{"formula": "Hf2TaV3C4", "sg": "C2, no. 5", "xc": "MS-B86bl", "V/N [Å³ per atom]": 12}
{"formula": "Li2CaOTe", "sg": "P4/mmm, no. 123", "xc": "HSE12s", "V/N [Å³ per atom]": 17}
{"formula": "CaZrBi2", "sg": "R-3m, no. 166", "case": "+2.4% uniaxial strain along [1-100]", "xc": "PET-OMat-S (machine-learned potential)", "V/N [Å³ per atom]": 31}
{"formula": "ordered GaP0.4As0.2Sb0.4", "sg": "I-4m2, no. 119", "xc": "GAM", "V/N [Å³ per atom]": 26}
{"formula": "RbIr2As2", "sg": "I4/mmm, no. 139", "xc": "r2SCAN", "V/N [Å³ per atom]": 23}
{"formula": "MnSe", "sg": "Cmc21, no. 36", "xc": "r2SCAN", "V/N [Å³ per atom]": 25, "experiment": "MnSe (P63mc): volume = 24.70 Å³/atom (diffraction)"}
{"formula": "ordered CaGe0.5Si0.5", "sg": "Amm2, no. 38", "xc": "SCAN", "V/N [Å³ per atom]": 24}
{"formula": "ScAlWO6", "sg": "P-31c, no. 163", "xc": "HSE06", "V/N [Å³ per atom]": 10}